{"compound": "Ge₂SbAlSe₅", "space_group": "P3m1", "system": "sheet, 1 monolayer", "method": "rev-vdW-DF2", "cleavage energy [J/m2]": 0.35}
{"compound": "CoCu", "space_group": "C2/m", "method": "PET-OMat-S (machine-learned potential)", "bulk modulus [GPa]": 169}
{"compound": "SnPbSi₄Ge₆", "space_group": "Pm", "method": "SCAN", "remark": "doubtful: it includes the strain energy of another functional's geometry", "formation energy [eV/atom]": 0.11}
{"compound": "lithium indium telluride", "space_group": "P3m1", "system": "neutral tellurium vacancy (next to 1 In and 3 Li), 36 atoms per supercell", "method": "PBE0", "calculated widest gap near the Fermi level [eV]": 1.833, "calculated gap between filled and empty levels [eV]": 1.833, "experiment": "undoped LiInTe2 (chalcopyrite, I-42d): band gap = 1.46 eV"}
{"compound": "MgCdS2", "space_group": "R3m", "method": "PBE0@PBE", "calculated widest gap near the Fermi level [eV]": 3.613, "calculated gap between filled and empty levels [eV]": 3.613}
{"compound": "low cristobalite (silicon dioxide)", "method": "PBEsol", "volume [Å³/atom]": 14.9, "experiment": "volume = 14.27 Å³/atom (296 K, diffraction)"}
{"compound": "MgCd₂S₃ (100) surface", "space_group": "Pmn2₁", "system": "6.1 Å thick film", "method": "HSE06@PBE", "calculated band gap [eV]": 3.15}
{"compound": "MgZnCl₄", "space_group": "P2/m", "system": "sheet, 1 monolayer", "method": "PBEsol+D3(BJ)", "ionization potential [eV]": 8.06}
{"compound": "TaRuCoAl", "space_group": "P4mm", "system": "Au substituting for Ru, 1 in 8", "method": "PBEsol", "density of states within about 0.4 eV of the Fermi level [states/eV per atom]": 0.656}
{"compound": "L11 silver antimony telluride (112̄0) surface", "system": "4.3 Å thick film", "method": "PBEsol", "electron affinity [eV]": 3.63}
{"compound": "FeTi₂O₄", "space_group": "Fd3̄m", "method": "PBEsol", "formation energy [eV/atom]": -2.44}
{"compound": "In₂AlSb₃", "space_group": "P3m1", "system": "magnesium incorporated on the indium sublattice (site 4 of 4), 1/12 substitution", "method": "revTPSS", "remark": "doubtful: it includes the strain energy of another functional's geometry", "substitution energy [eV]": -0.21}